Calculated properties

1. D03 Fe3Ge, +1.2% axial strain in the [111] direction: r²SCAN volume 12.0 Å³/atom [experiment: unstrained Fe3Ge (P63/mmc): volume 12.21 Å³/atom (diffraction)]
2. Ir2LaTa2 (I4/mmm, no. 139): r²SCAN lattice constant a 4.461 Å, lattice constant c 10.69 Å, density 13.83 g/cm³, mean distance to the nearest neighbour 2.754 Å
3. AgAl2AuS4 (I-4, no. 82): PBEsol+D3 (remark: doubtful: the cell and its end members may not have kept one structure) energy of mixing from AgAlS2 and AuAlS2 in the I-42d structure 0.371 meV/atom
4. As2CaCo2 (P-3m1, no. 164): r²SCAN density 5.872 g/cm³, mean distance to the nearest neighbour 2.406 Å, lattice constant a 3.861 Å, lattice constant c 6.743 Å, mean distance from the Co site to its 4 nearest neighbours 2.294 Å